1. Zr2V3W (space group R-3m), Nb substituting for Zr, 25% Nb: MGGAC mean density of states in a window of roughly ±0.4 eV centred on E$_F$ 1.337 states/eV per atom
2. orthorhombic Al$_4$Ni$_2$Ru$_3$Nb (space group Amm2), neutral vacancy on the Nb sublattice (V$_{\mathrm{Nb}}$), 40-atom cell: HSE06 hybrid DFT mean density of states in a window of roughly ±0.4 eV centred on E$_F$ 0.216 states/eV per atom
3. Ba3Pt7Ga2 (space group C2/m): HSE06 hybrid DFT mean density of states in a window of roughly ±0.4 eV centred on E$_F$ 0.296 states/eV per atom
4. BaMoSbO6 (space group P312), neutral Sb interstitial, 27-atom cell: SCAN mean density of states in a window of roughly ±0.4 eV centred on E$_F$ 0.166 states/eV per atom
5. hexagonal Ni$_3$TiGe$_2$ (space group P6$_3$/mmc), Si replacing Ge (Si$_{\mathrm{Ge}}$), 1 in 12: r²SCAN+rVV10 mean density of states in a window of roughly ±0.4 eV centred on E$_F$ 0.673 states/eV per atom
6. monoclinic Ga$_2$In$_4$As$_3$Sb$_3$ (space group Pm): GGA-PBEsol mean density of states in a window of roughly ±0.4 eV centred on E$_F$ 0.077 states/eV per atom
7. cubic Rh$_6$IrSc (space group Fm-3m), Zr replacing Sc (Zr$_{\mathrm{Sc}}$), 1 in 4: optB88-vdW mean density of states in a window of roughly ±0.4 eV centred on E$_F$ 0.933 states/eV per atom
8. monoclinic Ti$_6$NbZrSi$_8$ (space group P2/m): r2SCAN meta-GGA mean density of states in a window of roughly ±0.4 eV centred on E$_F$ 0.553 states/eV per atom
9. rhombohedral Sn$_4$SbP$_2$ (space group R-3m): r2SCAN meta-GGA mean density of states in a window of roughly ±0.4 eV centred on E$_F$ 0.334 states/eV per atom
10. rhombohedral InZnRhSr (space group R3m), Pt replacing Rh (Pt$_{\mathrm{Rh}}$), 1 in 8: HSE06 hybrid DFT mean density of states in a window of roughly ±0.4 eV centred on E$_F$ 0.454 states/eV per atom
11. orthorhombic Pd$_4$Ca$_2$Ge$_3$Si (space group C222), Hf replacing Ca (Hf$_{\mathrm{Ca}}$), 1 in 6: HISS mean density of states in a window of roughly ±0.4 eV centred on E$_F$ 0.340 states/eV per atom
12. tetragonal Sn$_2$GaPd$_9$ (space group I4mm), neutral Ga antisite on the Sn site (Ga$_{\mathrm{Sn}}$) (site 2 of 2), 24-atom cell: N12 mean density of states in a window of roughly ±0.4 eV centred on E$_F$ 0.358 states/eV per atom
13. tetragonal CoLaC (space group P4$_2$/mmc), neutral H interstitial (H$_{\mathrm{i}}$), 24-atom cell: GGA-PBEsol mean density of states in a window of roughly ±0.4 eV centred on E$_F$ 0.662 states/eV per atom
14. Heusler AlCo$_2$Nb (space group Fm-3m): GGA-PBEsol mean density of states in a window of roughly ±0.4 eV centred on E$_F$ 0.528 states/eV per atom, spin polarization around the Fermi energy 13.50 %, largest local spin magnetic moment μ$_{spin}$ 0.993 μB [observed: ordered moment = 0.67 μB (for Co)]
15. Au (space group Fm-3m), Ca substituting for Au, 3.7% Ca: GGA-PBEsol mean density of states in a window of roughly ±0.4 eV centred on E$_F$ 0.307 states/eV per atom
16. rock-salt CdO, neutral Li interstitial (Li$_{\mathrm{i}}$), 32-atom cell: DFT-LDA mean density of states in a window of roughly ±0.4 eV centred on E$_F$ 0.037 states/eV per atom
17. Ba4ScNb3O12 (space group Im-3m), neutral O vacancy (next to 1 Nb and 1 Sc), 40-atom cell: r²SCAN+D3(BJ)-ATM mean density of states in a window of roughly ±0.4 eV centred on E$_F$ 0.296 states/eV per atom
18. triclinic Co$_6$Ir$_5$NiW$_4$ (space group P1), close pair: r2SCAN meta-GGA mean density of states in a window of roughly ±0.4 eV centred on E$_F$ 0.570 states/eV per atom, spin polarization around the Fermi energy 6.41 %, net μ$_{spin}$ per cell 12.58 μB, largest local spin magnetic moment μ$_{spin}$ 1.462 μB
19. PdCu3N (space group Pm-3m): MS1 mean density of states in a window of roughly ±0.4 eV centred on E$_F$ 0.131 states/eV per atom
20. orthorhombic BiAg$_{14}$Au (space group Amm2), neutral vacancy on the Ag sublattice (V$_{\mathrm{Ag}}$) (site 1 of 7), 32-atom cell: r2SCAN meta-GGA mean density of states in a window of roughly ±0.4 eV centred on E$_F$ 0.289 states/eV per atom
21. monoclinic AlFe$_5$ (space group C2/m): GGA-PBEsol mean density of states in a window of roughly ±0.4 eV centred on E$_F$ 0.979 states/eV per atom, spin polarization around the Fermi energy -10.65 %, largest local spin magnetic moment μ$_{spin}$ 2.219 μB
22. A15 Nb$_3$Si, Mg replacing Nb (Mg$_{\mathrm{Nb}}$), 1 in 24: r2SCAN meta-GGA mean density of states in a window of roughly ±0.4 eV centred on E$_F$ 0.858 states/eV per atom
23. monoclinic Al$_5$N$_4$As (space group Cm), neutral vacancy on the Al sublattice (V$_{\mathrm{Al}}$) (next to 3 N), 30-atom cell: HSE06 hybrid DFT mean density of states in a window of roughly ±0.4 eV centred on E$_F$ 0.142 states/eV per atom
24. Fe5Al8 (space group I-43m): GGA-PBEsol mean density of states in a window of roughly ±0.4 eV centred on E$_F$ 0.536 states/eV per atom, spin polarization around the Fermi energy -49.71 %, largest local spin magnetic moment μ$_{spin}$ 1.821 μB
25. hexagonal Mn3Ge (space group P63/mmc), Ir substituting for Ge, 1 in 6: HSE12s mean density of states in a window of roughly ±0.4 eV centred on E$_F$ 0.394 states/eV per atom, spin polarization around the Fermi energy -42.60 %, net μ$_{spin}$ per cell 74.9 μB, largest local spin magnetic moment μ$_{spin}$ 4.235 μB
26. cubic AlV$_6$Ge (space group Pm-3), Ga replacing Ge (Ga$_{\mathrm{Ge}}$), 1 in 4: r2SCAN meta-GGA mean density of states in a window of roughly ±0.4 eV centred on E$_F$ 1.190 states/eV per atom, spin polarization around the Fermi energy -17.22 %, net μ$_{spin}$ per cell 10.65 μB, largest local spin magnetic moment μ$_{spin}$ 0.403 μB
27. D022 Al$_3$Ta: DFT-LDA mean density of states in a window of roughly ±0.4 eV centred on E$_F$ 0.192 states/eV per atom
28. L10 IrNb, Li replacing Nb (Li$_{\mathrm{Nb}}$), 1 in 16: GGA-PBEsol mean density of states in a window of roughly ±0.4 eV centred on E$_F$ 0.836 states/eV per atom
29. monoclinic Pd$_5$La$_3$Si (space group C2/m), Pt replacing Pd (Pt$_{\mathrm{Pd}}$) (12-fold site), 1 in 20: MS-B86bl mean density of states in a window of roughly ±0.4 eV centred on E$_F$ 0.510 states/eV per atom
30. SrZnBi2 (space group I4/mmm): EV93 (remark: doubtful) mean density of states in a window of roughly ±0.4 eV centred on E$_F$ 0.218 states/eV per atom
31. triclinic IrRu$_5$Nb$_4$ (space group P-1), neutral Ir antisite on the Nb site (Ir$_{\mathrm{Nb}}$) (12-fold site), 30-atom cell: HSE06 hybrid DFT mean density of states in a window of roughly ±0.4 eV centred on E$_F$ 0.453 states/eV per atom
32. ZnGa2S4 (space group Cm): r²SCAN+D3(BJ) mean density of states in a window of roughly ±0.4 eV centred on E$_F$ 0.085 states/eV per atom